Crystal & Space group & Method & Remark & Result & experiment \\
\hline
ScZrMn4 & F-43m, #216 & HSE06 & doubtful & Hill-averaged shear modulus GH 43.49 GPa; E_Hill 108.4 GPa; elastic tensor component C11 125.1 GPa; elastic tensor component C12 44.00 GPa; elastic tensor component C44 45.59 GPa; Hill-averaged Poisson ratio 0.246 & - \\
SrCa3Cd2O6 & C2, #5 & PBEsol & - & Hill-averaged shear modulus GH 62.05 GPa; E_Hill 158.2 GPa; maximum phonon frequency at Γ (simulation cell) 461.9 cm⁻¹; mixing enthalpy with respect to C2/m SrCa5O6 and C2/m SrCd5O6 -10.91 meV per atom; Hill-averaged Poisson ratio 0.275; longitudinal sound velocity vl (polycrystalline) 6.144 km s⁻¹ & - \\
Y3RuAl3Sn2 & P-62m, #189 & MACE-MPA-0 (machine-learned potential) & - & Hill-averaged shear modulus GH 46.19 GPa; E_Hill 115.2 GPa; elastic tensor component C11 112.3 GPa; elastic tensor component C12 47.30 GPa; elastic tensor component C13 53.92 GPa; elastic tensor component C33 157.8 GPa & - \\
Ta2HfNbC2 & P-1, #2 & r²SCAN & - & Hill-averaged shear modulus GH 105.7 GPa; E_Hill 273.5 GPa; mixing enthalpy with respect to C2/m TaNbC and C2/m TaHfC -3.309 meV per atom; Hill-averaged Poisson ratio 0.294; longitudinal sound velocity vl (polycrystalline) 5.364 km s⁻¹; polycrystalline transverse sound velocity 2.895 km s⁻¹ & - \\
ZrRuZn2 & P4/mmm, #123 & PET-OMat-S (machine-learned potential) & - & Hill-averaged shear modulus GH 41.12 GPa; E_Hill 111.9 GPa; elastic tensor component C11 182.3 GPa; elastic tensor component C12 156.9 GPa; elastic tensor component C13 90.50 GPa; elastic tensor component C33 175.4 GPa & - \\
CsTlIn2I4 & P2/m, #10 & SevenNet-l3i5 (machine-learned potential) & - & Hill-averaged shear modulus GH 2.69 GPa; E_Hill 7.48 GPa; Hill-averaged Poisson ratio 0.389; longitudinal sound velocity vl (polycrystalline) 1.787 km s⁻¹; polycrystalline transverse sound velocity 0.760 km s⁻¹; Debye temperature from elastic wave velocities 70.46 K & - \\
Hf2V4CN5 & P3m1 & PET-MAD-S 1.6 (machine-learned potential) & - & Hill-averaged shear modulus GH 138.3 GPa; E_Hill 354.8 GPa; elastic tensor component C11 429.6 GPa; elastic tensor component C12 195.0 GPa; elastic tensor component C13 188.4 GPa; elastic tensor component C33 440.3 GPa & - \\
CdCoCu4O6 & Pmm2, #25 & SevenNet-l3i5 (machine-learned potential) & not the ground state & Hill-averaged shear modulus GH 28.17 GPa; E_Hill 74.38 GPa; Hill-averaged Poisson ratio 0.320; longitudinal sound velocity vl (polycrystalline) 4.082 km s⁻¹; polycrystalline transverse sound velocity 2.100 km s⁻¹; Debye temperature from elastic wave velocities 312.0 K & - \\
Na2LaBiTeS3 & Pm, #6 & PET-OMat-S (machine-learned potential) & - & Hill-averaged shear modulus GH 18.98 GPa; E_Hill 47.94 GPa; maximum phonon frequency at Γ (simulation cell) 238.9 cm⁻¹; mixing enthalpy with respect to P2/m Na2LaBiTe4 and P2/m Na2LaBiS4 8.874 meV per atom; Hill-averaged Poisson ratio 0.263; longitudinal sound velocity vl (polycrystalline) 3.552 km s⁻¹ & - \\
Hf3Zn2Sn & P4/mmm, #123 & PET-OMat-S (machine-learned potential) & - & Hill-averaged shear modulus GH 33.64 GPa; E_Hill 90.90 GPa; elastic tensor component C11 146.3 GPa; elastic tensor component C12 75.58 GPa; elastic tensor component C13 85.18 GPa; elastic tensor component C33 130.5 GPa & - \\
HfAlSi & Fdd2 & PET-OMAD-S (machine-learned potential) & - & Hill-averaged shear modulus GH 29.98 GPa; E_Hill 82.97 GPa; Hill-averaged Poisson ratio 0.384; longitudinal sound velocity vl (polycrystalline) 4.550 km s⁻¹; polycrystalline transverse sound velocity 1.976 km s⁻¹; Debye temperature from elastic wave velocities 259.2 K & - \\
Mg2ZnCd2S5 & Imm2, #44 & PET-OMAD-S+D3(BJ) (machine-learned potential) & - & Hill-averaged shear modulus GH 18.20 GPa; E_Hill 49.95 GPa; maximum phonon frequency at Γ (simulation cell) 372.5 cm⁻¹; mixing enthalpy with respect to Imm2 Mg2Zn3S5 and Imm2 Mg2Cd3S5 1.460 meV per atom; Hill-averaged Poisson ratio 0.372; longitudinal sound velocity vl (polycrystalline) 4.874 km s⁻¹ & - \\
InSc3O6 & R-3, #148 & PBEsol & - & Hill-averaged shear modulus GH 71.86 GPa; E_Hill 185.2 GPa; elastic tensor component C11 293.2 GPa; elastic tensor component C12 132.0 GPa; elastic tensor component C13 77.59 GPa & - \\
ScHf2Ir3 & P4/mmm, #123 & PET-OMAD-S (machine-learned potential) & - & Hill-averaged shear modulus GH 64.53 GPa; E_Hill 172.9 GPa; elastic tensor component C11 247.3 GPa; elastic tensor component C12 113.9 GPa; elastic tensor component C13 164.9 GPa; elastic tensor component C33 253.4 GPa & - \\
NbCr2C2 & R-3m & MACE-MPA-0 (machine-learned potential) & - & Hill-averaged shear modulus GH 101.7 GPa; E_Hill 267.4 GPa; elastic tensor component C11 431.5 GPa; elastic tensor component C12 123.0 GPa; elastic tensor component C13 160.6 GPa; elastic tensor component C33 414.3 GPa & - \\
Ta5NbRh2 & P-4m2 & PET-OMAD-S (machine-learned potential) & - & Hill-averaged shear modulus GH 96.61 GPa; E_Hill 250.5 GPa; elastic tensor component C11 386.4 GPa; elastic tensor component C12 109.9 GPa; elastic tensor component C13 116.2 GPa; elastic tensor component C33 386.9 GPa & - \\
Sr3InO & Pm-3m, #221 & SevenNet-l3i5 (machine-learned potential) & - & Hill-averaged shear modulus GH 21.18 GPa; E_Hill 53.50 GPa; elastic tensor component C11 61.99 GPa; elastic tensor component C12 25.45 GPa; elastic tensor component C44 23.37 GPa; Hill-averaged Poisson ratio 0.263 & - \\
Rb2Cu2SeTe & P-6m2 & PBEsol & - & Hill-averaged shear modulus GH 20.41 GPa; E_Hill 51.29 GPa; elastic tensor component C11 87.54 GPa; elastic tensor component C12 37.40 GPa; elastic tensor component C13 12.84 GPa; elastic tensor component C33 43.63 GPa & - \\
Mg2PdH4 & I4/mmm & PET-MAD-S 1.6 (machine-learned potential) & - & Hill-averaged shear modulus GH 47.16 GPa; E_Hill 116.0 GPa; elastic tensor component C11 131.6 GPa; elastic tensor component C12 62.65 GPa; elastic tensor component C13 17.89 GPa; elastic tensor component C33 184.5 GPa & - \\
BeCu2 & I4/mmm, #139 & PET-OMat-S (machine-learned potential) & - & Hill-averaged shear modulus GH 57.40 GPa; E_Hill 152.0 GPa; elastic tensor component C11 182.0 GPa; elastic tensor component C12 119.0 GPa; elastic tensor component C13 129.6 GPa; elastic tensor component C33 173.4 GPa & - \\
HfAuCuIn & F-43m, #216 & PET-OMAD-S (machine-learned potential) & - & Hill-averaged shear modulus GH 27.95 GPa; E_Hill 78.37 GPa; elastic tensor component C11 145.8 GPa; elastic tensor component C12 127.2 GPa; elastic tensor component C44 55.87 GPa; Hill-averaged Poisson ratio 0.402 & - \\
NaLiS & F-43m, #216 & PET-OMAD-S (machine-learned potential) & - & Hill-averaged shear modulus GH 11.49 GPa; E_Hill 31.69 GPa; elastic tensor component C11 71.80 GPa; elastic tensor component C12 29.62 GPa; elastic tensor component C44 7.46 GPa; Hill-averaged Poisson ratio 0.379 & - \\
Zr4InO2Se & P-6m2, #187 & SevenNet-0 (machine-learned potential) & - & Hill-averaged shear modulus GH 56.39 GPa; E_Hill 153.7 GPa; elastic tensor component C11 241.3 GPa; elastic tensor component C12 125.4 GPa; elastic tensor component C13 171.4 GPa; elastic tensor component C33 294.4 GPa & - \\
In2BP3 & I-4m2, #119 & PET-OMAD-S (machine-learned potential) & - & Hill-averaged shear modulus GH 37.27 GPa; E_Hill 97.58 GPa; elastic tensor component C11 138.8 GPa; elastic tensor component C12 43.14 GPa; elastic tensor component C13 64.11 GPa; elastic tensor component C33 151.4 GPa & - \\
B20 cobalt monosilicide & P213, #198 & r²SCAN & - & Hill-averaged shear modulus GH 133.1 GPa; E_Hill 338.6 GPa; elastic tensor component C11 420.2 GPa; elastic tensor component C12 161.0 GPa; elastic tensor component C44 135.5 GPa; Hill-averaged Poisson ratio 0.272 & C11 = 354.3 GPa (single crystal, 6.5 K, sound velocities), C12 = 131.3 GPa (single crystal, 300 K), C44 = 115.9 GPa (single crystal, 300 K) \\
Ba2AgAu & P3m1, #156 & MACE-MPA-0 (machine-learned potential) & - & Hill-averaged shear modulus GH 5.07 GPa; E_Hill 13.22 GPa; elastic tensor component C11 19.23 GPa; elastic tensor component C12 6.25 GPa; elastic tensor component C13 8.55 GPa; elastic tensor component C33 16.22 GPa & - \\
CsSnH & Ama2 & PET-OMAD-S (machine-learned potential) & - & Hill-averaged shear modulus GH 6.32 GPa; E_Hill 15.88 GPa; Hill-averaged Poisson ratio 0.256; longitudinal sound velocity vl (polycrystalline) 2.111 km s⁻¹; polycrystalline transverse sound velocity 1.208 km s⁻¹; Debye temperature from elastic wave velocities 125.5 K & - \\
Mg2Pd3As & R-3m, #166 & SevenNet-0 (machine-learned potential) & - & Hill-averaged shear modulus GH 26.47 GPa; E_Hill 73.12 GPa; elastic tensor component C11 134.6 GPa; elastic tensor component C12 75.03 GPa; elastic tensor component C13 82.05 GPa; elastic tensor component C33 190.8 GPa & - \\
TiNbSiC & P63mc, #186 & PET-MAD-S 1.6 (machine-learned potential) & - & Hill-averaged shear modulus GH 89.98 GPa; E_Hill 230.7 GPa; elastic tensor component C11 266.3 GPa; elastic tensor component C12 110.0 GPa; elastic tensor component C13 150.8 GPa; elastic tensor component C33 232.2 GPa & - \\
La2Cu2GeZn & P-6m2 & PET-OMat-S (machine-learned potential) & doubtful: the cell is unstable against strain in DFT & Hill-averaged shear modulus GH 18.14 GPa; E_Hill 49.82 GPa; elastic tensor component C11 107.8 GPa; elastic tensor component C12 54.39 GPa; elastic tensor component C13 46.57 GPa; elastic tensor component C33 85.22 GPa & - \\
NaPbH & P21/m, #11 & AM05 & - & Hill-averaged shear modulus GH 8.19 GPa; E_Hill 20.93 GPa; Hill-averaged Poisson ratio 0.277; longitudinal sound velocity vl (polycrystalline) 2.179 km s⁻¹; polycrystalline transverse sound velocity 1.210 km s⁻¹; Debye temperature from elastic wave velocities 141.3 K & - \\
K2Na2SeTe & P4mm, #99 & LDA & - & Hill-averaged shear modulus GH 12.43 GPa; E_Hill 31.71 GPa; elastic tensor component C11 43.30 GPa; elastic tensor component C12 8.70 GPa; elastic tensor component C13 17.43 GPa & - \\